Simulation summary

Q: What does MACE-MPA-0 (machine-learned potential) give for trigonal ZnHgS₂ (P3m1)?
A: The elastic modulus C44 is 18.42 GPa, the Poisson's ratio (Hill) is 0.336, the polycrystalline longitudinal sound velocity is 3.798 km/s, the aggregate shear-wave velocity V_S is 1.887 km/s and the Θ_D (elastic) is 220.4 K.

Q: What does PBE give for rhombohedral NbTaK₂O₆ (R3m) (under biaxial strain of +1.5% in the (0001) plane)?
A: The average volume per atom is 13.5 Å3/atom.

Task: estimate the PBE result for rhombohedral In₃Au₂Pd (R3m) (under biaxial strain of +1% in the (0001) plane).
Answer: (0001) out-of-plane strain -1.217 %

Measurements on MgS (Fm-3m) find a density of 2.66 g/cm³ (NaCl type) and a = 5.19 Å (NaCl, 298 K).
Task: estimate the PBE result for niningerite (MgS).
Answer: calculated density 2.625 g/cc, average nearest-neighbour interatomic distance 2.612 Å, lattice parameter a 5.225 Å and Mg-site bond length averaged over the 6 nearest neighbours 2.612 Å

Task: estimate the PBEsol result for rhombohedral double perovskite BiBa₂SbO₆ (under biaxial strain of +1.6% in the (101̄0) plane) (remark: without LO-TO splitting).
Answer: highest optical phonon frequency at Γ 644 cm^-1

Task: estimate the r²SCAN+SOC result for AuC6 (P6/mmm) (at 6 GPa).
Answer: density of states within about 0.2 eV of the Fermi energy 0.145 states/eV per atom

Measurements on unstrained SnK2Cl6 (P4/mnc) find a volume of 27.61 Å³/atom (diffraction).
Q: What does PBE give for tetragonal SnK₂Cl₆ (under biaxial strain of +2.4% in the (001) plane)?
A: The average volume per atom is 31.2 Å3/atom.

Task: estimate the PET-MAD-S 1.6+D3(BJ) (machine-learned potential) result for Bi2Sb4Se2Te7 (Cm).
Answer: Hill-averaged shear modulus G_H 16.10 GPa and modulus of elasticity (Hill average) 40.79 GPa

Q: What does HSE06@PBE give for a sheet of BiSbS₃ (lattice parameters set to BiSbSe₃ values) (remark: doubtful)?
A: The ionization energy is 6.66 eV.

Task: estimate the PBEsol result for a sheet of Sn2SSe.
Answer: calculated band-gap energy 0.89 eV

Task: estimate the rev-vdW-DF2 result for AlBN2 (Pmma).
Answer: formation energy from the elements -0.92 eV/atom

Q: What does mBJ give for Ge3Si3N8 (Pm) (-2% biaxial strain in the (001) plane) (remark: doubtful)?
A: The reciprocal of the direction-averaged inverse hole effective mass is 6.223 m0.

Q: What does PBE give for tetragonal TaZrBa₂O₆ (P4/mmm)?
A: The lattice parameter a is 4.178 Å, the lattice parameter c is 8.387 Å, the calculated density is 7.291 g/cc and the average nearest-neighbour interatomic distance is 2.246 Å.

Task: estimate the LDA result for AlTaO4 (Cmmm) (remark: doubtful: it includes the strain energy of another functional's geometry).
Answer: ΔE relative to C2/m 21.14 meV per atom

In experiments on Au (Fm-3m), the shear modulus is 27.9 GPa (polycrystal, cast block, average over directions, torsion). In experiments on Au (fcc, Fm-3m), the Young's modulus is 78 GPa.
Q: What does PET-OMat-S (machine-learned potential) give for tetragonal Au (I4/mmm) (remark: doubtful: it relaxed to a cell whose proportions differ from the given one's by over 8%)?
A: The Hill-averaged shear modulus G_H is 13.19 GPa, the modulus of elasticity (Hill average) is 38.36 GPa, the elastic modulus C11 is 137.7 GPa, the elastic modulus C12 is 136.9 GPa, the elastic modulus C13 is 139.2 GPa and the elastic modulus C33 is 147.3 GPa.

Q: What does LDA give for Zn2SSe (R-3m) (remark: doubtful: it includes the strain energy of another functional's geometry)?
A: The formation energy from the elements is -0.49 eV/atom.